First-principles data

MnRuOs3 (space group Cmcm, #63), double counting: fixed, kelvin: 600; PBEsol+DMFT at 600 K with a fixed double counting; proportion of states on the magnetic ions at the poorer edge of the DMFT band gap, defined as 0 if the gap is absent or set by a broad band 0.0 %
Gd2Ir3BeSi4 (space group P-4m2, #115); r2SCAN; modulus of rigidity (G) 89 GPa; Young's modulus 226 GPa
rock salt barium selenide (space group Fm-3m, #225); G0W0 with the Bethe-Salpeter equation (from r²SCAN) (remark: estimated for the indirect exciton, with the direct one at 3.56 eV); theoretical G0W0+BSE optical gap 3.35 eV [lab value: band gap = 3.6 eV]
LiAlSiSe4 (space group I-4, #82); r²SCAN+rVV10; ΔEf -0.92 eV/atom
lanthanum fluoride (LaF3) (space group Pm-3m, #221); PBE; magnetic moment 0.00 μ_B/atom
ordered W0.5Mo0.5F3 (space group P4/mmm, #123); r²SCAN+U; max. atomic moment 1.74 μ_B; magnetic polarization J 0.00 T; energy by which FM order is favored over the best competing order -102 meV per magnetic atom
Na2Ni3In7 (space group P-3m1); r2SCAN; ΔEf -0.19 eV/atom
ordered MgTe0.5S0.5 (space group I-42d, #122); HSE06; theoretical minimum direct band gap 3.40 eV
Ca2BeIrO6 (space group Pc); r2SCAN; ρ 5.45 g/cm^3; cohesive energy 5.40 eV/atom
Li4EuTe3 (space group R-3m, #166); PBE; atomic volume 26.2 Å3/atom
LaRh3Si2 (space group P6/mmm, #191); r2SCAN; ρ 8.40 g/cm^3; cohesive energy 6.01 eV/atom; D(EF) 0.228 per eV per atom
MnBr2 (space group P-3m1); r²SCAN+U; atomic volume 28.5 Å3/atom
tetragonal perovskite cesium strontium chloride; r²SCAN+rVV10; magnetic moment 0.00 μ_B/atom
RaPbF6 (space group R-3m, #166); r2SCAN; atomic volume 16.7 Å3/atom
NiMnS2 (space group R-3m, #166), start: HSE06; spin-polarised G0W0 from HSE06; E(lowest unoccupied d) − E_CBM (G₀W₀/HSE06) 0.00 eV
SbPCl10 (space group P4/n); r²SCAN+D4; atomic volume 28.3 Å3/atom
LiMgMn3O12 (space group R3, #146), non-spin-polarized; PBE; ρ 2.18 g/cm^3; cohesive energy 4.56 eV/atom
KAgO2 (space group P21/c); r²SCAN+rVV10; bulk modulus K 71 GPa
dichlorophosphazene (PNCl2) (space group Pna21, #33); rev-vdW-DF2; ρ 2.21 g/cm^3; decomposition energy ΔEd (compound minus competing phases) 15 meV/atom [lab value: density = 2.22 g/cm³ (poly(phosphonitrile chloride), orthorhombic, crystal density)]
MoBe4C3 (space group P63/mmc, #194); r2SCAN; modulus of rigidity (G) 248 GPa; Young's modulus 560 GPa
platinum dioxide (PtO2) (space group Cmmm, #65), non-spin-polarized; r²SCAN+rVV10; ΔEf -0.47 eV/atom [lab value: PtO2 (phase not stated): formation enthalpy = -133.98 kJ/mol, or -0.46287 eV/atom (298 K)]
Hg2TaAsO6 (space group P312, #149); r2SCAN; ρ 7.29 g/cm^3; decomposition energy ΔEd (compound minus competing phases) 79 meV/atom; cohesive energy 4.48 eV/atom
BaFe2GeP (space group I4mm); r2SCAN; ρ 5.73 g/cm^3; decomposition energy ΔEd (compound minus competing phases) 103 meV/atom; cohesive energy 4.22 eV/atom; D(EF) 0.50 per eV per atom
Lu2Se3 (space group Fddd); r²SCAN+rVV10; atomic volume 26.5 Å3/atom